Computed values

Calculations on In5AlP6 [P-4m2] with GFN1-xTB (tight binding) yield a K0 of 69 GPa.
Calculations on W2O3Se3 [Cmm2] (at 0.5 GPa) with PBE+D3(BJ) yield a length of lattice vector a of 7.079 angstrom, a unit-cell parameter b of 9.532 angstrom, a c-axis lattice parameter of 5.788 angstrom, a mass density of 5.549 g/cm³, an average distance from each atom to its closest neighbor of 2.037 angstrom and a distance from oxygen to the closest atom in its first coordination shell of 1.712 angstrom.
Calculations on Ti2Pd3AlI2 [I-4m2] with LDA (remark: doubtful: it includes the strain energy of another functional's geometry) yield a formation enthalpy of -0.63 eV per atom.
Calculations on ScNbO4 [P-4m2] (on the lattice of AlNbO4) with PBE yield a calculated direct band gap of 2.288 eV. In experiments on ScNbO4 (P2/c), the optical gap is 4.8 eV (from a fit with excitons, not a Tauc plot, at room temperature, by diffuse reflectance, on a powder).
With rev-vdW-DF2, we obtain for InB3N4 [Imm2] (at 3 GPa) an average volume per atom of 10.1 Å³/atom.
With HSE06@PBE, we obtain for a sheet of MoTe2 (+1.2% biaxial strain in its plane) an electron affinity of 3.39 eV.
With optB88-vdW, we obtain for Sn3PbSe2Te2 [I4/mmm] an average volume per atom of 31.7 Å³/atom.
Calculations on ZnS [P3m1] (+1.6% [1-100] uniaxial strain) with PBEsol yield an average volume per atom of 19.4 Å³/atom. As measured, unstrained ZnS (10-layer polytype, P63mc) has a volume of 19.76 Å³/atom (diffraction).